Calculated properties

Crystal  Space group  System  Theory  Remark  Result  experimental value
ordered In0.25Ga0.75Se0.5S0.5  P3m1, No. 156  -  PBE+D3(BJ)  -  elastic stiffness coefficient c13 10.52 GPa; elastic stiffness coefficient c33 38.00 GPa; elastic stiffness coefficient c44 9.36 GPa; VRH Poisson's ratio 0.251  -
NaScZr2O6  I-42m, No. 121  -  DFT-PBE  doubtful  average electron effective mass 2.33 m_0  -
LuGa2AlS6  R3, No. 146  +3% biaxial strain in the (0001) plane  DFT-PBEsol  -  cell parameter a 6.444 Å; c-axis lattice parameter 16.51 Å; density ρ 4.478 g/cm³; avg. NN distance rNN 2.423 Å; minimum first-shell coordination distance d_min of Lu 2.647 Å; longest Lu–X distance (X = first-shell neighbor) 2.684 Å  -
ordered Sn0.5Ge0.5  P6_3/mmc, No. 194  -  DFT-PBE  -  cell volume per atom 25 Å3/atom  -
CuFeCoAu  Pmm2, No. 25  +0.8% biaxial strain in the (001) plane  EAM (force field)  -  energy relative to the unstrained structure 0.440 meV/atom; average in-plane normal stress (+ tensile, − compressive) 0.702 GPa  -
ordered Ca3Si0.5Ge0.5N  Fm-3m, No. 225  -  SCAN  -  enthalpy of formation -0.8 eV/atom  -
W4PtSi7  Amm2, No. 38  at 4 GPa  LAK  -  near-Fermi-level density of states (DOS, window half-width ≈ 0.4 eV) 0.389 states/eV per atom  -
hcp Co  P63/mmc  -  DFT-PBE  -  cell volume per atom 11 Å3/atom  volume = 11.07 Å³/atom (diffraction)
Ru3Co2Cu  Pm, No. 6  -1% uniaxial strain along [010]  DFT-PBE  -  net magnetic moment μ 0.5 μ_B/atom  -
MnPS3  C2/m, No. 12  -  DFT-PBE  -  net magnetic moment μ 0.0 μ_B/atom  -
Ga2AlAs3  P-4m2, No. 115  +4.5% biaxial strain in the (110) plane  DFT-PBEsol  doubtful  energy relative to the unstrained structure 28.92 meV/atom  -
GaAl2N3  P3m1  +1% uniaxial strain along [0001]  DFT-PBEsol  -  calculated band gap 2.9 eV  GaAl2N3 (alloy, P63mc): band gap = 4.87 eV (film, optical transmittance and reflectance)
beta-quartz GeO2  P6_222, No. 180  -  HSE06@PBE  -  calculated band gap 4.9 eV  GeO2 (rutile, P42/mnm): band gap = 4.68 eV (10 K, optical absorption)
ordered Sn0.75Si0.25O2  Cmmm, No. 65  -  HSE06@PBE  -  calculated band gap 2.7 eV  -
TiVMnFe  P4mm, No. 99  at 2.5 GPa  DFT-PBEsol  doubtful: the average over energy may be far from the value at the Fermi level itself, and can even change the other way  near-Fermi-level density of states (DOS, window half-width ≈ 0.2 eV) 0.289 states/eV per atom  -
BaMg4  I4/mmm, No. 139  -  PET-OMat-S (machine-learned potential)  without LO-TO splitting  top zone-centre optical mode 209 cm^-1  -
ordered Mg0.25Cd0.5Zn0.125Hg0.125Te  Imm2, No. 44  +2% biaxial strain in the (001) plane, other dimensions held  DFT-PBE  -  avg. NN distance rNN 2.830 Å; minimum first-shell coordination distance d_min of Te 2.757 Å; longest Te–X distance (X = first-shell neighbor) 2.918 Å  -
NiV2O6  P-1, No. 2  -1% uniaxial strain along [001]  PET-OMat-S (machine-learned potential)  -  cell volume per atom 11 Å3/atom  unstrained NiV2O6 (P-1): volume = 10.88 Å³/atom (diffraction)
RuCoSi2  P2_1, No. 4  -4.5% biaxial strain in the (001) plane, other dimensions held  DFT-PBEsol  -  near-Fermi-level density of states (DOS, window half-width ≈ 0.2 eV) 0.679 states/eV per atom; energy relative to the unstrained structure 87.62 meV/atom; average in-plane normal stress (+ tensile, − compressive) -30.55 GPa  -
LiBe2PbGe  P4/nmm, No. 129  -  DFT-PBEsol  doubtful: it includes the strain energy of another functional's geometry  enthalpy of formation 0.2 eV/atom  -
Pb2CoZnS4  P4/mmm  -  DFT-PBEsol  -  near-Fermi-level density of states (DOS, window half-width ≈ 0.2 eV) 0.564 states/eV per atom; DOS spin polarization near EF -73.09 %  -
ScBN2  Cm, No. 8  -  rVV10  doubtful: the result may have an error that comes from the set-up or the analysis  average distance from the Sc site to its first coordination shell 2.134 Å  -
Ag2PbSiO4  Pmmm, No. 47  -  PBE+D3  -  calculated band gap 0.0 eV  -
Na2Au  I4/mcm, No. 140  -  DFT-PBE  without LO-TO splitting  top zone-centre optical mode 168 cm^-1  -